Formula & Space group & Case & experiment & Method & Remark & Result \\
\hline
trigonal Au$_{2}$SSnTe$_{2}$ & No. 156 & - & - & HISS & without LO-TO splitting & ω$_{max}$(Γ) 177 1/cm \\
monoclinic Be$_{3}$Se$_{3}$TeZn & No. 6 & - & - & DFT (r2SCAN) & - & ⟨d⟩ from the Be site to its 4 NNs 2.317 Å \\
alpha-PbO2 & Pbcn & +1% uniaxial strain along [100], other dimensions held & unstrained PbO2 (P42/mnm): highest zone-centre phonon 653 cm⁻¹ (Raman) & DFT (PBEsol) & without LO-TO splitting & ω$_{max}$(Γ) 587 1/cm \\
cubic PtSi (platinum monosilicide) & No. 221 & - & - & DFT (r2SCAN) & without LO-TO splitting & ω$_{max}$(Γ) 76 1/cm \\
orthorhombic Al$_{2}$AsGa$_{2}$P$_{3}$ & No. 42 & - & - & DFT (r2SCAN) & - & density 3.573 g/cm³; average nearest-neighbor distance 2.377 Å; unit-cell edge length a 7.804 Å; b 7.805 Å; c lattice constant 11.02 Å; mean bond length at the Ga site for 4-fold coordination 2.390 Å \\
monoclinic Br$_{2}$ClInSr & No. 11 & under biaxial strain of +1.2% in the (001) plane & - & HSE12s & - & computed minimum direct band gap 3.696 eV \\
trigonal Al$_{8}$HfSc$_{3}$ & No. 156 & - & - & DFT (PBEsol) & - & lowest zone-centre optic mode frequency (negative when imaginary) 114.2 1/cm; e-ph resistivity at room temperature (I ∥ ab) 24.15 μΩ-cm; phonon-limited resistivity along the c axis at room temperature 37.71 μΩ-cm; λ$_{ep}$ 0.224; mean free path l$_{e}$ of conduction electrons at room temperature 7.938 nm \\
MgZnCdSeTe2 & C2 & - & - & DFT-LDA & doubtful: it includes the strain energy of another functional's geometry & ΔE$_{mix}$ vs. Imm2 MgZn$_{2}$SeTe$_{2}$ and Imm2 MgCd$_{2}$SeTe$_{2}$ -0.379 meV/atom \\
tetragonal As$_{4}$Hg$_{2}$SiSn & No. 82 & - & - & PET-OMAD-S (machine-learned potential) & - & lowest zone-centre optic mode frequency (negative when imaginary) 20.32 1/cm; average κ$_{L}$ at room temperature 1.076 W/mK; lattice thermal conductivity perpendicular to the c axis at room temperature 1.118 W/mK; lattice thermal conductivity κ$_{L}$ along c at room temperature 0.991 W/mK; isotropic average of the lattice thermal conductivity tensor at room temperature in the absence of isotopic disorder 1.080 W/mK \\
orthorhombic TaW$_{3}$ & No. 71 & under biaxial strain of -1% in the (001) plane & - & DFT (r2SCAN) & - & average volume per atom 16.1 A^3/atom \\
tetragonal FeTaO$_{4}$ (iron orthotantalate) & No. 119 & under biaxial strain of -2.4% in the (001) plane & - & PBEsol+U & - & magnetic moment 0.00 Bohr magnetons per atom \\
rhombohedral Be$_{2}$Cd$_{3}$S$_{3}$Se$_{2}$ & No. 160 & - & - & DFT (PBEsol) & - & computed bandgap energy 0.69 eV \\